CuB2O4 (I-42d): calculated and measured properties

### Static dielectric constant
| source | value | notes |
|---|---|---|
| revPBE+D3 | 7.7 | calculated |
| PBE0 | 5.77 | calculated |
| r²SCAN and HSE06 | 5.87 | calculated |
| r²SCAN+U, with HSE06's ε∞ | 5.89 | calculated |
| r²SCAN+rVV10, with HSE06's ε∞ | 5.82 | calculated |
| DFT (LDA) | 8.53 | calculated |
| PBE+D3 | 7.73 | calculated |
| BLYP | 8.24 | calculated |
| HSEsol | 5.68 | calculated |
| DFT-PBE | 7.92 | calculated |
| HSE06+D3 | 5.69 | calculated |
| DFT-PBEsol | 7.89 | calculated |
| DFT-HSE06 | 5.79 | calculated |
| B3LYP | 6.06 | calculated |
| lab | 5.3 | tetragonal, ceramic, 293 K, terahertz time domain spectroscopy |

### Band gap
| source | value | notes |
|---|---|---|
| r²SCAN+U | 2.06 eV | calculated |
| DFT-PBE | 0.79 eV | calculated |
| revPBE+D3 | 0.81 eV | calculated |
| DFT-r2SCAN | 1.44 eV | calculated |
| DFT-HSE06 | 3.75 eV | calculated |
| PBE0 | 4.57 eV | calculated |
| HSE06+D3 | 3.80 eV | calculated |
| HSEsol | 3.69 eV | calculated |
| revPBE | 0.83 eV | calculated |
| BLYP | 0.78 eV | calculated |
| DFT (LDA) | 0.47 eV | calculated |
| r²SCAN+D4 | 1.44 eV | calculated |
| RPBE | 0.84 eV | calculated |
| DFT-PBEsol | 0.67 eV | calculated |
| lab | 4.0 eV | tetragonal, single crystal, optical absorption |

### Lattice constant a
| source | value | notes |
|---|---|---|
| r²SCAN0 | 11.43 Å | calculated |
| PBE+D3 | 11.54 Å | calculated |
| DFT-PBE | 11.6 Å | calculated |
| PBE0 | 11.48 Å | calculated |
| HSE06+D3 | 11.43 Å | calculated |
| DFT-r2SCAN | 11.48 Å | calculated |
| r²SCAN+D3 | 11.46 Å | calculated |
| revPBE+D3 | 11.55 Å | calculated |
| DFT-PBEsol | 11.48 Å | calculated |
| DFT (LDA) | 11.37 Å | calculated |
| B3LYP | 11.55 Å | calculated |
| DFT-HSE06 | 11.48 Å | calculated |
| r²SCAN+D4 | 11.46 Å | calculated |
| r²SCAN+U | 11.49 Å | calculated |
| lab | 11.484 Å | tetragonal |
| lab | 11.506 Å | diffraction |
| lab | 11.528 Å | tetragonal |

### Lattice constant c
| source | value | notes |
|---|---|---|
| DFT (LDA) | 5.558 Å | calculated |
| r²SCAN+D3 | 5.61 Å | calculated |
| HSEsol | 5.583 Å | calculated |
| revPBE+D3 | 5.656 Å | calculated |
| BLYP | 5.745 Å | calculated |
| PBE0 | 5.626 Å | calculated |
| HSE06+D3 | 5.594 Å | calculated |
| DFT-PBE | 5.688 Å | calculated |
| DFT-HSE06 | 5.628 Å | calculated |
| r²SCAN+D4 | 5.611 Å | calculated |
| RPBE | 5.749 Å | calculated |
| PBE+D3 | 5.652 Å | calculated |
| DFT-PBEsol | 5.621 Å | calculated |
| DFT-r2SCAN | 5.626 Å | calculated |
| lab | 5.62 Å | tetragonal |

### Volume
| source | value | notes |
|---|---|---|
| DFT-PBE | 9.1 Å³/atom | calculated |
| DFT-HSE06 | 8.83 Å³/atom | calculated |
| PBE+D3 | 8.96 Å³/atom | calculated |
| r²SCAN0 | 8.7 Å³/atom | calculated |
| r²SCAN+U+rVV10 | 8.79 Å³/atom | calculated |
| DFT (LDA) | 8.55 Å³/atom | calculated |
| HSE06+D3 | 8.7 Å³/atom | calculated |
| DFT-PBEsol | 8.82 Å³/atom | calculated |
| BLYP | 9.33 Å³/atom | calculated |
| DFT-r2SCAN | 8.83 Å³/atom | calculated |
| revPBE+D3 | 8.99 Å³/atom | calculated |
| PBE0 | 8.82 Å³/atom | calculated |
| r²SCAN+D3 | 8.77 Å³/atom | calculated |
| r²SCANh | 8.77 Å³/atom | calculated |
| lab | 8.90 Å³/atom | diffraction |

### Density
| source | value | notes |
|---|---|---|
| DFT-r2SCAN | 4.01 g/cm³ | calculated |
| r²SCAN+U+rVV10 | 4.03 g/cm³ | calculated |
| r²SCAN+U | 4 g/cm³ | calculated |
| lab | 3.86 g/cm³ | powder |
| lab | 3.859 g/cm³ | tetragonal |